[r²SCAN+rVV10] Nb3Mo3SiGe (R3, no. 146): mean density of states in a window of roughly ±0.2 eV centred on EF = 0.359 states/eV per atom
[DFT (PBEsol)] Zr2Pd2InAs (I-42d): heat of formation = -0.74 eV per atom
[HSE06 hybrid DFT] foordite (tin niobate), -2.4% uniaxial strain along [100]: calculated band gap = 2.48 eV; vs lab value: unstrained SnNb2O6 (C2/c): band gap 2.3 eV
[HSE06 hybrid DFT] BaCaAg2As2 (P-3m1, no. 164): calculated min. direct gap = 0.530 eV
[HSE06 hybrid DFT] SrAl6 (P4/mmm, no. 123), on the lattice of SrGa6: calculated band gap = 0.00 eV
[HSE06+D3(BJ)] C29H23OP (Cc, no. 9), at 1 GPa: V/N = 9.3 Å³/atom; vs lab value: C29H23OP (Cc) at ambient pressure: volume 10.57 Å³/atom (273 K, diffraction)
[HSE06 hybrid DFT] PtCu5Ti4 (P3m1, no. 156): mean density of states in a window of roughly ±0.2 eV centred on EF = 0.575 states/eV per atom
[DD-r²SCANH] Bi2OS2 (P4/nmm, no. 129): calculated band gap = 1.31 eV; vs lab value: optical gap 0.99 eV (from a Tauc plot that assumes a direct transition, at an unstated temperature, by diffuse reflectance, on a powder)
[rev-vdW-DF2] Sc2Se (P-3m1, no. 164): V/N = 22.2 Å³/atom
[r²SCAN+rVV10] vanadium ditelluride (P63mc, no. 186): net magnetic moment μ = 0.43 μ_B/atom
[r²SCAN+rVV10] Ti5MoRu4 (P4/mmm, no. 123): calculated band gap = 0.00 eV
[revPBE0] Cu2HgZrS2Te2 (C2, no. 5), -0.75% uniaxial strain along [001]: calculated band gap = 1.67 eV